Within DFT-r2SCAN, Cs3LiO (P63/mcm) is found to have an optical transmission window width above the lowest-energy plasmon of 0.15 eV, a width of the photon-energy interval showing hyperbolic behaviour of 0.00 eV, a chroma of 31, a color coordinate L* of 40, a redness (a*) of 15 and a CIE b* of 28.

Within a calculation of effective masses (r2SCAN on HSE06's structure, without spin-orbit coupling), BiLi5O5 (#12) is found to have a ⟨mh*⟩ of 1.37 m_e, a mh* along the lightest direction of 0.65 m_e, a largest principal effective mass of holes of 4.12 m_e, a hole density-of-states effective mass of 2.55 m_e, a separation ΔE between the top valence band and the next lower band at the hole band edge of 0.63 eV and a smallest separation ΔE_min to the next band for near-edge hole states of 0.12 eV.

CaGa2Pt2 (#139) was studied in DFT-PBEsol, where its D_calc equals 10.11 g cm⁻³ and its N(EF) equals 0.43 per eV per atom.

Within DFT-HSE06, BiCs2Na (#216) is found to have a calculated electronic band gap of 0.80 eV.

HfS5SeZr (#6) was studied in r2SCAN+rVV10, where its cell volume per atom equals 21.1 Å³ per atom.

SnP2Se6 (Fdd2) was studied in r2SCAN+rVV10, where its heat of formation equals -0.20 eV atom⁻¹.

Within DFT-r2SCAN, BBe3O7Ta (#160) is found to have a D_calc of 5.05 g cm⁻³ and an E_coh of 6.67 eV atom⁻¹.

AsS3Y4 (#139) was studied in isotropic Eliashberg theory in PBEsol, where its isotropic Eliashberg Tc equals 0.7 K.

LiSmSe2 (P3m1) was studied in r2SCAN+rVV10, where its heat of formation equals -1.91 eV atom⁻¹.

B2DyIr3 (#191) was studied in phonons alone in r2SCAN, at 300 K, where its electronic mean free path ℓ at T = 300 K calculated with r²SCAN equals 4.3 nm.

HIO (Pnma) was studied in r2SCAN+D4, where its total magnetic moment per atom equals 0.00 μB per atom.

Within DFT-r2SCAN, LaBiS2Cl2 (Pmn21) is found to have a D_calc of 4.95 g cm⁻³, an E_hull (compound itself excluded from the hull) of 44 meV per atom and an E_coh of 4.18 eV atom⁻¹.

Within time-dependent LDA, B5C2N5 (#156) is found to have a position of the main maximum of −Im(1/ε) in TD-DFT of 33.7 eV.

CdCsLuTe3 (#63) (temperature: 300, bands: hse06, carriers: electrons, doping: 19) was studied in strained cells' stresses (r2SCAN+rVV10), where its longitudinal elastic modulus (AMSET input) equals 41 GPa.

When YVO4 (I41/amd) is measured, the highest zone-centre phonon is 890 cm⁻¹ (spontaneous Raman). Within r2SCAN+rVV10, YVO4 (I41/amd) (remark: without LO-TO splitting) is found to have a highest optical phonon frequency at Γ of 920 cm-1.

Within DFT-HSE06, Ag3AuS2 (#214) is found to have a calculated electronic band gap of 1.15 eV.

CaCuI (P-3m1) was studied in r2SCAN+rVV10, where its heat of formation equals -0.86 eV atom⁻¹.

CaPd2Au (P4/mmm) was studied in phonons alone in r2SCAN, at 300 K, where its electronic mean free path ℓ at T = 300 K calculated with r²SCAN equals 26.8 nm.

Within DFT-r2SCAN, SrTiTeO6 (P312) is found to have a heat of formation of -2.46 eV atom⁻¹.

Ag2PdO2 (Immm) was studied in DFT-r2SCAN, where its D_calc equals 8.61 g cm⁻³ and its E_hull (compound itself excluded from the hull) equals 36 meV per atom.

BaO10Si3Y2 (#123) was studied in DFT-HSE06, where its calculated electronic band gap equals 4.10 eV.

Within r2SCAN, for the best-conducting or the mean polarisation, Sc2WAlC2 (P63/mmc) (remark: above a zero of ε1 at 2.82 eV that is too damped to count) is found to have an energy of the lowest-lying plasmon mode for the most conducting or the mean polarization of 17.97 eV.

Within DFT-HSE06, AlH6O6P3 (#148) is found to have a calculated electronic band gap of 7.53 eV.

Within DFT-r2SCAN, yttrium palladium borocarbide (YPd2B2C) (#139) is found to have a total magnetic moment per atom of 0.00 μB per atom.